compound  space group  case  functional  result  experiment
cubic PtCu3  Pm-3m  -  PBE+D3  mean atomic volume 12 Å³ per atom  -
orthorhombic chromium(II) orthosilicate (Cr2SiO4)  Fddd  -  vdW-DF3-opt2  mean atomic volume 11 Å³ per atom  volume 10.89 Å³/atom (diffraction)
rhombohedral KIO3  R3m  -  r2SCAN  theoretical band gap 2.9 eV  KIO3 (P1): optical gap 4.02 eV (single crystal, 298 K, optical absorption edge)
cubic calcium hexaboride (CaB6)  Pm-3m  -  vdW-DF2  theoretical band gap 0.0 eV  band gap 1.0 eV (at X point, approximate, ARPES)
trigonal Zn3In2S6  P3m1  -  vdW-DF-cx  formation energy from the elements -0.7 eV atom⁻¹  -
cubic gadolinium arsenide (GdAs)  Fm-3m  -  HSEsol  theoretical band gap 0.0 eV  -
vacancy-ordered double perovskite cesium tin(IV) iodide  -  at the r2SCAN+rVV10 geometry  LC-ωPBE  theoretical smallest direct band-gap energy Eg,dir 5.20 eV  -
Cs2Hg3S4  Ibam  -  r2SCAN+D3  mean atomic volume 29 Å³ per atom  volume 29.19 Å³/atom (293 K, diffraction)
BaZnF4  Cmc21  -  rVV10, Reuss's bound, as under hydrostatic pressure  K0 56 GPa  -
ThCr2Si2-type LaPd2As2  -  -  r2SCAN0  formation energy from the elements -1.2 eV atom⁻¹  -
cubic cesium hexabromostannate  -  at the r2SCAN+rVV10 geometry  mTASK  theoretical band gap 2.6 eV  -
inverse spinel cobalt gallate  Imma  lattice parameters and atomic positions from r2SCAN+U  GLLB-SC  theoretical smallest direct band-gap energy Eg,dir 0.94 eV  -